Simulation summary

PBE+D3 run on CdHg2Zn3O6 (space group Cm) finished: formation energy per atom = -0.93 eV atom⁻¹
GGA-PBE run on intermetallic ErMn4Sn2 (space group I4/mcm) finished: V/N = 17.4 A^3/atom
GGA-PBEsol run on MnCoNi2 (space group Pmmm), -2.4% uniaxial strain along [100] finished: largest Co–ligand distance in the first coordination shell = 2.465 angstrom, avg. transverse strain εT = 0.563 %
r²SCAN run on cadmium zinc indium oxide CdZnIn4O8 (space group F-43m), at 20 GPa finished: length of lattice vector a = 8.780 angstrom, theoretical density = 7.507 g/cc, mean nearest-neighbour distance = 2.048 angstrom
r²SCAN run on niobium tungsten sulfide NbW3S8 (space group Pmm2) finished: electronic DOS in a window of about ±0.4 eV centered on the Fermi energy = 0.220 states/eV per atom
SCAN run on cesium tetrafluoroaluminate (space group I-4m2) finished: V/N = 18.9 A^3/atom; vs expt.: CsAlF4 (P-62m): volume = 16.12 Å³/atom (diffraction)
HSE06@PBE run on Na2SrGeS4 (space group I-42m), under uniaxial strain of +3% in the [001] direction finished: calculated smallest direct gap = 3.591 eV; vs expt.: unstrained Na2SrGeS4 (R3c): band gap = 3.8 eV (powder, optical absorption edge)
GGA-PBEsol run on Zn3S2Se (space group I-4m2) finished: V/N = 20.2 A^3/atom